We ran PBE+D3(BJ) on ordered WS₀.₂₅Se₁.₇₅ (space group #156) ((0001) plane strained biaxially by +2.4%, remaining dimensions unchanged) and found that its computed band gap is 0.49 eV. When KCaCO₃F (space group #187) ((0001) plane strained biaxially by +2%) is calculated with HSE06@PBE, the computed band gap is 6.12 eV. We ran HSE06@PBE on SnSSe (space group #8) and found that its computed band gap is 1.44 eV. As measured, SnSSe (alloy, P-3m1) has a band gap of 1.59 eV (nanostructure, diffuse reflectance). We ran DFT (r2SCAN) on In₂AlP₂As (space group #119) and found that its computed band gap is 1.36 eV. We ran DFT (r2SCAN) on WZrSi₂O₈ (space group #6) and found that its computed band gap is 0.00 eV. When Mo₃SnS₄Se₄ (space group #25) ((010) plane strained biaxially by -2.25%) is calculated with PBE+D3(BJ), the computed band gap is 0.00 eV. We ran DFT (LDA) on Co₂Pd (space group #164) (uniaxial strain ε = +1.5% along [0001]) and found that its computed band gap is 0.00 eV. We ran RPBE+D3 on a sheet of BiSbSeTe₂ and found that its computed band gap is 0.78 eV.